TaCrN2 [P4/mmm], (001) plane strained biaxially by +1.5%; optB86b-vdW; density of states within about 0.2 eV of the Fermi level: 0.472 states/eV per atom; mean Fermi velocity: 5.900 10⁵ m/s; spin polarisation near the Fermi level: 9.60 %; largest spin moment on one atom: 2.500 μB; energy relative to the unstrained cell: 8.993 meV/atom; mean in-plane stress, positive in tension: 9.361 GPa
cubic double perovskite BYNO, (001) plane strained biaxially by -0.75%; GGA-PBE; volume: 15.2 Å³ per atom; vs experimental value: unstrained Ba2YNbO6 (Fm-3m): volume = 14.99 Å³/atom (diffraction)
ScInN2 [C2/m], -2.25% biaxial strain in the (001) plane; RPBE; calculated band gap: 1.47 eV
Mn3AlB [Pm-3m], at 10 GPa; GGA-PBE; density of states within about 0.2 eV of the Fermi level: 0.929 states/eV per atom; largest spin moment on one atom: 1.635 μB
ZrPtGe [F-43m], at 6 gigapascals; GGA-PBEsol; volume: 18.6 Å³ per atom; vs experimental value: ZrPtGe (Pnma) at ambient pressure: volume = 16.91 Å³/atom (295 K, diffraction)
PtCuAl3 [P3m1], (0001) plane strained biaxially by +2%; AM05; density of states within about 0.2 eV of the Fermi level: 0.187 states/eV per atom; mean in-plane stress, positive in tension: 5.397 GPa
PtPdSi2 [Pmc21], +3% (001) biaxial strain, out-of-plane dimension fixed; GGA-PBEsol (remark: doubtful); energy relative to the unstrained cell: 30.75 meV/atom
tetragonal PTO; GGA-PBEsol; lattice constant a: 3.875 Å; lattice constant c: 4.209 Å; density: 7.965 g/cm³; mean distance to the nearest neighbour: 1.996 Å; vs experimental value: a = 3.889 Å (macedonite, tetragonal), density = 7.9 g/cm³ (single crystal)